Simulation summary

SnSiSSe3, two-dimensional crystal, -1.2% equibiaxial in-plane strain
functional: r²SCAN
energy relative to the unstrained cell: 3.916 meV/atom
mean in-plane stress, positive in tension: -1.371 N/m

Ge3Si3N8 in #5, biaxially strained by -1% in the (010) plane
functional: GGA-PBEsol
longest distance from N to its first shell of neighbours: 1.859 Å
strain normal to the (010) plane: 1.128 %

wurtzite zinc monoxide, uniaxial strain ε = +1.2% along [0001]
functional: r²SCAN
remark: without LO-TO splitting
highest zone-center phonon frequency: 545 cm⁻¹
lab value: unstrained ZnO (P63mc): highest zone-centre phonon 551.7 cm⁻¹ (single crystal, 10 K, inelastic neutron scattering)

TaCoNiSi2 in I-4m2
functional: PET-OMat-S (machine-learned potential)
remark: without LO-TO splitting
highest zone-center phonon frequency: 541 cm⁻¹

Y2InGaO6 in #164
functional: GGA-PBEsol
remark: without LO-TO splitting
highest zone-center phonon frequency: 646 cm⁻¹

SiGe in #119, uniaxial strain ε = +2% along [110]
functional: r²SCAN
energy relative to the unstrained cell: 3.269 meV/atom
uniaxial stress, positive in tension: 2.432 GPa

GeSnC2 in R3m
functional: r²SCAN
remark: doubtful: the gap is so narrow that the bands may be crossed or inverted
calculated smallest direct gap: 0.268 eV

Ni3Zn3In2 in #25
functional: GGA-PBE
volume: 14.9 Å³ per atom

α-nickel sulphide in #194, biaxially strained by -1.2% in the (11-20) plane
functional: GGA-PBEsol
density of states within about 0.2 eV of the Fermi level: 0.610 states/eV per atom
energy relative to the unstrained cell: 1.931 meV/atom
mean in-plane stress, positive in tension: -2.032 GPa

NaLi2F3 in P2/m
functional: GGA-PBEsol
remark: without LO-TO splitting
highest zone-center phonon frequency: 544 cm⁻¹

Fe2Co3Ni3 in #115
functional: MACE-MPA-0 (machine-learned potential)
remark: without LO-TO splitting
highest zone-center phonon frequency: 248 cm⁻¹

HfSSe in #156, biaxially strained by +0.5% in the (0001) plane
functional: B3PW91
calculated band gap: 1.89 eV